Computed values

KYZrO4 (space group P-421m) / r²SCAN / atomic volume: 15.2 Å³ per atom
CsYRu4Ge2As2 (space group P4/mmm) / r²SCAN / atomic volume: 21.3 Å³ per atom
orthorhombic Sc2NiGe6 (space group Cmce, No. 64) / r²SCAN / atomic volume: 17.4 Å³ per atom
tetragonal HfCo2B2 (space group I4/mmm, No. 139) / r²SCAN / atomic volume: 10.0 Å³ per atom
monoclinic BaCr5Te2Se6 (space group C2/m, No. 12) / r²SCAN / atomic volume: 23.0 Å³ per atom
tetragonal GeSi4C5 (space group I-4, No. 82) / r²SCAN / atomic volume: 10.6 Å³ per atom
orthorhombic Mg3(SO4)2(SeO4) (space group Pnma, No. 62) / r²SCAN / atomic volume: 11.7 Å³ per atom
tetragonal EuIr4B4 (space group P4_2/n, No. 86) / r²SCAN / atomic volume: 12.9 Å³ per atom; vs experimental value: volume 12.84 Å³/atom (diffraction)
tetragonal Lu3Si6N11 (space group P4bm, No. 100) / r²SCAN / atomic volume: 11.6 Å³ per atom
monoclinic Sr3YAlNb4SiO14 (space group P2_1, No. 4) / SCAN / atomic volume: 13.1 Å³ per atom
trigonal ScGa2As2Te2 (space group P-3m1, No. 164) / r²SCAN+rVV10 / atomic volume: 27.3 Å³ per atom
orthorhombic ZrOs2Si2 (space group Pbcm, No. 57) / r²SCAN / atomic volume: 14.9 Å³ per atom
orthorhombic MgCd2ZnO4 (space group Imma, No. 74) / HSE / atomic volume: 11.3 Å³ per atom
ScHf3C3N (space group Pm-3m) / r²SCAN / atomic volume: 12.2 Å³ per atom
tetragonal BaCaPd4Si4 (space group P4/nmm, No. 129) / r²SCAN / atomic volume: 19.1 Å³ per atom
hexagonal AcSc14Te15 (space group P6_3/mcm, No. 193) / r²SCAN+rVV10 / atomic volume: 26.3 Å³ per atom
Cu6Al19S32 (space group Cm) / r²SCAN / atomic volume: 20.1 Å³ per atom
BaCa2Ru2O7 (space group Cmc21) / r²SCAN+rVV10 / atomic volume: 12.7 Å³ per atom
triclinic Sr5Ta6O20 (space group P-1, No. 2) / r²SCAN+rVV10 / atomic volume: 13.8 Å³ per atom
monoclinic MnN (space group C2, No. 5) / r²SCAN / atomic volume: 9.4 Å³ per atom
Ba24PbTh7S56 (space group Amm2) / r²SCAN+rVV10 / atomic volume: 28.2 Å³ per atom
triclinic SrBi12Sc10ZrO36 (space group P1, No. 1) / r²SCANh / atomic volume: 13.9 Å³ per atom
monoclinic MnIn23As8Se23Br (space group Cm, No. 8) / r²SCAN+rVV10 / atomic volume: 29.1 Å³ per atom
cubic Lu3BiS6 (space group Ia-3, No. 206) / r²SCAN / atomic volume: 24.9 Å³ per atom
hexagonal Ti3CoNi2Ga3 (space group P-6, No. 174) / r²SCAN / atomic volume: 13.6 Å³ per atom
triclinic Mg2Sc2SbN5 (space group P-1, No. 2) / r²SCAN+rVV10 / atomic volume: 10.9 Å³ per atom
monoclinic Ca7Ta16PoO48 (space group Cm, No. 8) / r²SCANh / atomic volume: 13.0 Å³ per atom
orthorhombic In (space group Pmmm, No. 47) / r²SCAN+rVV10 / atomic volume: 26.3 Å³ per atom; vs experimental value: In (I4/mmm): volume 26.02 Å³/atom (diffraction)
YPt5As (space group P4/mmm) / r²SCAN / atomic volume: 17.0 Å³ per atom
Ba7Sr16MgFe16N32 (space group P1) / r²SCAN / atomic volume: 18.7 Å³ per atom
triclinic KNaBiS2 (space group P-1, No. 2) / r²SCAN+rVV10 / atomic volume: 28.6 Å³ per atom
monoclinic Si2O3Cl2 (space group C2, No. 5) / r²SCAN+rVV10 / atomic volume: 19.2 Å³ per atom; vs experimental value: Si2O3Cl2 (R-3): volume 20.34 Å³/atom (291 K, diffraction)